First-principles data

DFT (r2SCAN) gives monoclinic Y₂O₃ (yttrium oxide) [P2₁/m] a V/N of 13.7 Å^3/atom. Measurements on Y2O3 (Ia-3) find a volume of 14.91 Å³/atom (diffraction).
DFT (r2SCAN) predicts that BaCa3Ir [Pm-3m] has a V/N of 36.8 Å^3/atom.
DFT (r2SCAN) gives rhombohedral LaYPS [R3m] a V/N of 24.3 Å^3/atom.
DFT (r2SCAN) predicts that tetragonal SrRh₂InSn [P4/nmm] has a V/N of 22.2 Å^3/atom.
r²SCAN+rVV10 gives orthorhombic Na₂YCl₅ [Cmcm] a V/N of 29.2 Å^3/atom.
DFT (r2SCAN) predicts that CaPtGa [P63/mmc] has a V/N of 21.1 Å^3/atom. Measurements on CaPtGa (Pnma) find a volume of 20.14 Å³/atom (diffraction).
DFT (r2SCAN) gives PdAuGa4 [I41/amd] a V/N of 18.1 Å^3/atom.
DFT (r2SCAN) predicts that triclinic Ge₁₁Si₁₈P₃ [P1] has a V/N of 20.9 Å^3/atom.
DFT (r2SCAN) predicts that tetragonal Ir₂GaB₂ [I4/mmm] has a V/N of 11.4 Å^3/atom.
DFT (r2SCAN) gives LaMnRuC2 [I-4m2] a V/N of 13.9 Å^3/atom.
DFT (r2SCAN) predicts that Zr3RuB7 [Cmcm] has a V/N of 10.3 Å^3/atom.
DFT (r2SCAN) predicts that monoclinic AgCuO₂ [P2/m] has a V/N of 12.1 Å^3/atom. In the lab, AgCuO2 (R-3m) shows a volume of 12.39 Å³/atom (diffraction).
r²SCAN+U+rVV10 predicts that triclinic CuAl(SO₄)₂Cl·14H₂O [P-1] has a V/N of 9.1 Å^3/atom. In the lab, CuAl(SO4)2Cl·14H2O (P-1) shows a volume of 9.32 Å³/atom (diffraction).
DFT (r2SCAN) predicts that orthorhombic La₄CoInSb [Cmcm] has a V/N of 31.6 Å^3/atom.
DFT (r2SCAN) gives orthorhombic Hf₄Ru₃Rh [Pmmm] a V/N of 16.9 Å^3/atom.
DFT (r2SCAN) gives orthorhombic Ca₆Mg₅Ga [Immm] a V/N of 29.9 Å^3/atom.
r²SCAN+rVV10 gives Cs3Y2ScSe6 [C2/m] a V/N of 30.9 Å^3/atom.
r²SCAN+rVV10 predicts that monoclinic CH₈BLiN₂O [C2/c] has a V/N of 8.5 Å^3/atom.
DFT (r2SCAN) gives cubic CaYB₁₂ [Fm-3m] a V/N of 9.9 Å^3/atom.
DFT (r2SCAN) predicts that rhombohedral HfCu₈In₃ [R3m] has a V/N of 14.5 Å^3/atom.
DFT (r2SCAN) gives monoclinic La₄Sn₂P [C2/m] a V/N of 31.9 Å^3/atom.
DFT (r2SCAN) gives Sc3PtIn2 [Cmmm] a V/N of 20.9 Å^3/atom.
DFT (r2SCAN) predicts that tetragonal La₂FeCoSi₂ [P-4m2] has a V/N of 20.2 Å^3/atom.
DFT (r2SCAN) gives MnFeRhGe [Pmn21] a V/N of 13.1 Å^3/atom.